Compound, Symmetry, Case, Functional, Remark, Result, expt.
rhombohedral LaAlO₃, #167, -, r²SCAN+D3(BJ), -, volume 10.8 Å³ per atom, volume = 10.85 Å³/atom (diffraction)
Ti₃In, #139, -, MACE-MPA-0 (machine-learned potential), -, volume 18.1 Å³ per atom, -
YTi₂Al₆, #191, -, HSE06, -, calculated band gap 0.00 eV, -
antiperovskite Li3OBr, Pm-3m, -, WC, -, hole mass (harmonic mean over directions) 1.054 m_e, -
ordered Cd₀.₅Zn₀.₅SnSb₂, #82, pressure: 4.5 GPa, Hartree-Fock+SOC, -, calculated smallest direct gap 5.441 eV, -
VPt₃Zn₂, #123, -, HSE06, -, volume 14.1 Å³ per atom, -
NbPtAg₄, #216, -, PET-OMat-S (machine-learned potential), without LO-TO splitting, top optical phonon 316 cm⁻¹, -
MnFeNiGa, #216, pressure: 2.5 GPa, SCAN, -, density of states within about 0.2 eV of the Fermi level 0.527 states/eV per atom; mean Fermi velocity 2.263 10⁵ m/s; spin polarisation near the Fermi level 71.21 %; largest spin moment on one atom 3.127 μB, -
Ru3ZnSiGe, I4/mmm, -, r²SCAN+SOC, -, volume 13.1 Å³ per atom, -
CsCuC2, P42/mmc, -, PBEsol, -, energy of formation 0.35 eV per atom, -
SiGe, R3m, -, HSE06, -, calculated smallest direct gap 1.475 eV, -
Sn₃Cd₂HgTe₆, #156, -, PET-MAD-S 1.6 (machine-learned potential), -, volume 39.9 Å³ per atom, -
Ba3Lu2S6, I4/mmm, -, r²SCAN+D3(BJ)-ATM, -, static permittivity 21.5, -
Cs₂PbBr₂At₂, #139, pressure: 1.5 GPa, HISS, -, volume 45.0 Å³ per atom, -
BaZnAsH, #129, -, PET-MAD-S 1.6 (machine-learned potential), -, bulk modulus 42 GPa, -
LaCuO₃, #167, -1.5% biaxial strain parallel to (10-10), HSE06, -, volume 11.6 Å³ per atom, unstrained LaCuO3 (R-3c): volume = 11.54 Å³/atom (diffraction)